DFT results

r²SCAN+rVV10 run on Se2S (C2), +2.4% biaxial strain in the (010) plane finished: theoretical smallest direct gap = 1.411 eV
r²SCAN run on AlBN2 (P3m1), at 6 GPa finished: theoretical smallest direct gap = 5.897 eV
r²SCANh run on Mg3ZnO4 (Pm) finished: theoretical smallest direct gap = 4.080 eV
PBEsol+D3 run on zinc blende AlP (F-43m), +2% uniaxial strain along [110], other dimensions held finished: theoretical smallest direct gap = 2.985 eV; vs measured: unstrained AlP (F-43m): smallest direct gap 3.62 eV
DD-PBE0 run on Na2MgHgF6 (R3) finished: theoretical smallest direct gap = 8.197 eV
GW (G0W0 from HSE06) run on CsRbLi4BiSb (Pmm2) finished: theoretical smallest direct gap = 1.506 eV
r²SCAN+SOC run on NaLi2BiBr6 (R-3), +2.25% biaxial strain in the (0001) plane, other dimensions held finished: theoretical smallest direct gap = 2.852 eV
GGA-PBEsol run on Y3Sc2InN6 (C2/m), +3.6% uniaxial strain along [010] finished: theoretical smallest direct gap = 0.588 eV
HSE run on GeSb2Se4 (R-3m), -2.25% uniaxial strain along [0001], other dimensions held finished: theoretical smallest direct gap = 0.241 eV
DD-r²SCANH run on SrInS2Cl (C2/m) finished: theoretical smallest direct gap = 3.771 eV
HSE run on LiAlSe2 (P-4m2) finished: theoretical smallest direct gap = 2.906 eV; vs measured: LiAlSe2 (Pna21): band gap 3.6 eV (powder, optical band gap)
HSE12 run on Ca2ZnSSe2 (Cmc2_1) finished: theoretical smallest direct gap = 3.609 eV
HSE run on Sr2Ta2O7 (Cmcm), +1.12% shear strain between [100] and [001] finished: theoretical smallest direct gap = 4.420 eV; vs measured: unstrained Sr2Ta2O7 (Cmcm): band gap 4.55 eV (powder)
HLE17 run on Mg3HgO4 (C2/m) finished: theoretical smallest direct gap = 2.033 eV
r²SCANh+SOC run on HgZn3S3Te (R3m), +0.8% uniaxial strain along [1-100] (remark: doubtful: the k-points may have missed a band edge, or a crossing of bands) finished: theoretical smallest direct gap = 0.252 eV
HISS+SOC run on Al4PAs2Sb (Pmm2) finished: theoretical smallest direct gap = 1.631 eV
vdW-DF3-opt1 run on Li2ClI (I-42d), -3% biaxial strain in the (001) plane finished: theoretical smallest direct gap = 4.503 eV
HSE run on Ge6SSe4Te (P3m1) finished: theoretical smallest direct gap = 0.851 eV, hole mass (harmonic mean over directions) = 0.417 m_e
HISS run on Ba2Cd2O2SeTe (P3m1) finished: theoretical smallest direct gap = 2.038 eV
HSE run on Ge3Si (C2/m) finished: theoretical smallest direct gap = 1.134 eV
HLE17 run on LN-type ZnTiO3 finished: theoretical smallest direct gap = 3.109 eV; vs measured: ZnTiO3 (R-3): band gap 3.1 eV
HSE run on SrO (F-43m), on the lattice of BaO finished: theoretical smallest direct gap = 3.895 eV; vs measured: unstrained SrO (NaCl type, Fm-3m): smallest direct gap 5.79 eV (single crystal, 2 K, direct gap at X point)
DFT-LDA run on InAl4P3As2 (Imm2), -3.6% biaxial strain in the (001) plane finished: theoretical smallest direct gap = 1.562 eV
HISS run on MgAu2GeO4 (I-4), on the lattice of MgAg2GeO4 (remark: doubtful) finished: theoretical smallest direct gap = 1.284 eV
HSE run on In5PAs4 (R3m) finished: theoretical smallest direct gap = 0.522 eV
HSE run on Cs4Na2Li2TeSe3 (Fmm2), at 3 GPa finished: theoretical smallest direct gap = 3.279 eV
MS-PBEl run on Ca2ThS4 (Cmmm), -3% uniaxial strain along [001] finished: theoretical smallest direct gap = 3.053 eV
DSH run on Ga2Al4PNAs4 (Cm) finished: theoretical smallest direct gap = 1.151 eV
HSE run on In2AsPSe6Te2 (P1) finished: theoretical smallest direct gap = 1.480 eV
DFT-LDA run on Y2AlN3 (Immm), +2.4% biaxial strain in the (010) plane, other dimensions held finished: theoretical smallest direct gap = 1.056 eV
HSEsol run on TiZr2S3Se3 (P3m1), on the lattice of HfZr2S3Se3 finished: theoretical smallest direct gap = 1.054 eV
HSE run on BaB2SnO6 (R-3) finished: theoretical smallest direct gap = 5.998 eV